{"formula": "BiSc3Se2Te3S", "case": "sheet", "xc": "HSE06 hybrid DFT", "computed widest gap near the Fermi level [eV]": 1.594, "computed gap between filled and empty levels [eV]": 1.594}
{"formula": "K3NbO8", "sg": "I-42m", "xc": "PBE0@PBE", "computed widest gap near the Fermi level [eV]": 5.841, "computed gap between filled and empty levels [eV]": 5.841}
{"formula": "MgZnGe2O6", "sg": "R3", "case": "F substituting for O (3-fold site), 1 in 24", "xc": "DFT (PBEsol)", "computed widest gap near the Fermi level [eV]": 2.660, "computed gap between filled and empty levels [eV]": 0.000}
{"formula": "monoclinic Mg4Zn3O7", "sg": "C2/m", "case": "neutral vacant oxygen site (site 4 of 4), 56-atom cell", "xc": "r2SCAN meta-GGA", "computed widest gap near the Fermi level [eV]": 2.490, "computed gap between filled and empty levels [eV]": 2.490}
{"formula": "trigonal Al5GaN6", "sg": "P31m", "case": "cadmium incorporated on the aluminum sublattice (site 2 of 2), 20% Cd", "xc": "PBE+D3", "computed widest gap near the Fermi level [eV]": 2.347, "computed gap between filled and empty levels [eV]": 0.000}
{"formula": "galena (lead sulphide)", "sg": "Fm-3m", "xc": "revTPSS", "computed widest gap near the Fermi level [eV]": 0.271, "computed gap between filled and empty levels [eV]": 0.271, "expt.": "band gap 0.4 eV (galena)"}
{"formula": "trigonal MgZn2O3", "sg": "P3m1", "xc": "HSEsol", "computed widest gap near the Fermi level [eV]": 2.850, "computed gap between filled and empty levels [eV]": 2.850, "expt.": "MgZn2O3 (alloy, P63mc): band gap 3.99 eV (film, optical transmission)"}
{"formula": "tetragonal thallous iodide", "sg": "I4/mmm", "case": "under +1% of biaxial strain in the (001) plane", "xc": "r2SCAN meta-GGA", "computed widest gap near the Fermi level [eV]": 2.611, "computed gap between filled and empty levels [eV]": 2.611, "expt.": "unstrained TlI (Cmcm): band gap 2.8 eV"}
{"formula": "cubic Ge5SiN8", "sg": "F-43m", "case": "neutral silicon on the germanium site (4-fold site), 28-atom cell", "xc": "GLLB-SC", "computed widest gap near the Fermi level [eV]": 3.374, "computed gap between filled and empty levels [eV]": 3.374}
{"formula": "CoAl2O4", "sg": "Fd-3m", "case": "neutral Al-on-Co antisite, 56-atom cell", "xc": "DFT (PBE)", "remark": "doubtful: the moment doesn't fit the electron count, so bands are partly filled on this k-mesh", "computed widest gap near the Fermi level [eV]": 0.951, "computed gap between filled and empty levels [eV]": 0.000, "expt.": "CoAl2O4 (Fd-3m): band gap 3.9 eV (powder, nanostructure, diffuse reflectance)"}
{"formula": "chalcopyrite CuGaS2", "sg": "I-42d", "case": "Si substituting for Ga, 1 in 8", "xc": "DFT (PBEsol)", "computed widest gap near the Fermi level [eV]": 0.632, "computed gap between filled and empty levels [eV]": 0.000, "expt.": "undoped CuGaS2 (I-42d): band gap 2.4 eV"}
{"formula": "monoclinic Sr3Ge2As4", "sg": "P21/c", "case": "phosphorus incorporated on the arsenic sublattice (site 2 of 4), 1 in 16", "xc": "DFT (PBEsol)", "computed widest gap near the Fermi level [eV]": 0.705, "computed gap between filled and empty levels [eV]": 0.705}
{"formula": "Ta2O5", "sg": "Cmmm", "xc": "DFT (PBE)", "computed widest gap near the Fermi level [eV]": 2.054, "computed gap between filled and empty levels [eV]": 2.054, "expt.": "Ta2O5 (phase not stated): band gap 4.2 eV (300 K)"}
{"formula": "monoclinic InGaPAs", "sg": "Cm", "case": "selenium incorporated on the arsenic sublattice (site 3 of 3), 11.1% Se", "xc": "DFT (PBEsol)", "computed widest gap near the Fermi level [eV]": 0.310, "computed gap between filled and empty levels [eV]": 0.000}
{"formula": "β-tin(IV) nitride", "case": "germanium incorporated on the nitrogen sublattice (site 1 of 2), 1 in 16", "xc": "r²SCANh", "computed widest gap near the Fermi level [eV]": 0.650, "computed gap between filled and empty levels [eV]": 0.000, "expt.": "undoped Sn3N4 (Fd-3m): band gap 1.6 eV (powder, soft X-ray absorption and emission spectroscopy)"}
{"formula": "trigonal Zn3SSeTe", "sg": "P3m1", "case": "antimony incorporated on the selenium sublattice, 1 in 4", "xc": "RPBE", "remark": "doubtful: the moment doesn't fit the electron count, so bands are partly filled on this k-mesh", "computed widest gap near the Fermi level [eV]": 0.527, "computed gap between filled and empty levels [eV]": 0.000}
{"formula": "trigonal Cd3ZnSe4", "sg": "P3m1", "xc": "DFT (PBE)", "computed widest gap near the Fermi level [eV]": 0.694, "computed gap between filled and empty levels [eV]": 0.694}
{"formula": "Mg3SeTe2", "sg": "P63mc", "xc": "revPBE", "computed widest gap near the Fermi level [eV]": 2.053, "computed gap between filled and empty levels [eV]": 2.053}
{"formula": "orthorhombic PbTi3O8", "sg": "Cmmm", "case": "indium incorporated on the lead sublattice, 1 in 4", "xc": "DFT (PBEsol)", "computed widest gap near the Fermi level [eV]": 1.011, "computed gap between filled and empty levels [eV]": 0.000}
{"formula": "trigonal MgZnO2", "sg": "P3m1", "case": "neutral vacant zinc site (site 1 of 2), 32-atom cell", "xc": "HSE06 hybrid DFT", "computed widest gap near the Fermi level [eV]": 2.460, "computed gap between filled and empty levels [eV]": 0.507, "net spin moment of the cell [μB]": 2, "largest spin moment on one atom [μB]": 0.475, "expt.": "Mg0.5Zn0.5O (alloy): band gap 4.5 eV (film)"}
{"formula": "orthorhombic Al4PAs3", "sg": "Pmm2", "xc": "DFT-LDA", "computed widest gap near the Fermi level [eV]": 1.209, "computed gap between filled and empty levels [eV]": 1.209}
{"formula": "orthorhombic AlBAs2", "sg": "I212121", "case": "neutral vacant arsenic site (site 3 of 3), 32-atom cell", "xc": "HSEsol", "computed widest gap near the Fermi level [eV]": 0.752, "computed gap between filled and empty levels [eV]": 0.000, "net spin moment of the cell [μB]": 1, "largest spin moment on one atom [μB]": 0.156}
{"formula": "In2Al3P5", "sg": "Cm", "xc": "HSE06@PBE", "computed widest gap near the Fermi level [eV]": 2.260, "computed gap between filled and empty levels [eV]": 2.260}
{"formula": "orthorhombic InGaAlAs3", "sg": "Pmm2", "case": "zinc incorporated on the aluminum sublattice (site 2 of 2), 25% Zn", "xc": "DFT-LDA", "computed widest gap near the Fermi level [eV]": 0.389, "computed gap between filled and empty levels [eV]": 0.000}